Calculated properties

LiAgAl2Se4 (I-4)
functional: r²SCAN
lattice parameter a: 5.940 Å
unit cell dimension c: 10.84 Å

orthorhombic Al₃FeSi₂ (Pbcn, orthorhombic)
functional: r²SCAN
lattice parameter a: 6.026 Å
lattice parameter b: 6.027 Å
unit cell dimension c: 9.394 Å

gamma′-trinickel aluminide, Re on the Ni site, substitution level 1/24
functional: r²SCAN
lattice parameter a: 3.547 Å
mean distance between the dopant and its 12 nearest neighbours: 2.548 Å
lattice volume change on a per-atom basis: 1.797 %

monoclinic ordered In₀.₅Ga₀.₅S₀.₇₅Te₀.₂₅ (Pm, monoclinic)
functional: r²SCAN
lattice parameter a: 4.950 Å
lattice parameter b: 3.921 Å
unit cell dimension c: 10.40 Å

Hägg carbide (Fe₅C₂)
functional: GGA-PBEsol
lattice parameter a: 11.43 Å
lattice parameter b: 4.435 Å
unit cell dimension c: 4.909 Å
density: 8.163 g/cm3
mean nearest-neighbor separation: 1.936 Å
β (conventional cell): 97.47 °
expt.: a = 11.588, b = 4.579, c = 5.059 Å (powder diffraction, on the paper's own axes)

tetragonal SnCaS₂ (P4/nmm, tetragonal), Pb on the Sn site, substitution level 1/8
functional: HSE
lattice parameter a: 4.082 Å
unit cell dimension c: 11.64 Å
mean distance between the dopant and its 6 nearest neighbours: 2.953 Å
lattice volume change on a per-atom basis: 0.551 %

cubic Ca₃SiO (Pm3̄m, cubic), P on the Si site, substitution level 1/7
functional: r²SCAN
lattice parameter a: 4.684 Å
mean distance between the dopant and its 12 nearest neighbours: 3.332 Å
lattice volume change on a per-atom basis: -0.743 %

monoclinic Pb₃SSeTe (P2₁/m, monoclinic)
functional: HSE
lattice parameter a: 8.791 Å
lattice parameter b: 4.389 Å
unit cell dimension c: 11.07 Å
density: 6.712 g/cm3
mean nearest-neighbor separation: 2.857 Å
β (conventional cell): 94.45 °